First-principles data

Within PET-OMAD-S+D3(BJ) (machine-learned potential), tetragonal GaAl2AsSb2 [I-4m2] (remark: without LO-TO splitting) is found to have a maximum zone-center phonon frequency (no LO-TO splitting) of 353 cm^-1.

Within r2SCAN meta-GGA, trigonal TaTiMoP3 [P3m1] (remark: without LO-TO splitting) is found to have a maximum zone-center phonon frequency (no LO-TO splitting) of 401 cm^-1.

β-Sn [I41/amd] (at 4.5 GPa) was studied in PET-MAD-S 1.6 (machine-learned potential) (remark: without LO-TO splitting), where its maximum zone-center phonon frequency (no LO-TO splitting) equals 139 cm^-1. When Sn (β-Sn, I41/amd) is measured, the highest zone-centre phonon is 126.6 cm⁻¹ (Γ5 mode, zero-pressure value of fit to pressure data, Raman spectroscopy).

B1 NaCl (ε_biax = -1.5% in the (001) plane) was studied in DFT (PBEsol) (remark: doubtful; without LO-TO splitting), where its maximum zone-center phonon frequency (no LO-TO splitting) equals 193 cm^-1. Experiment gives NaCl (Fm-3m) a highest zone-centre phonon of 164 cm⁻¹ (film, far-infrared transmission).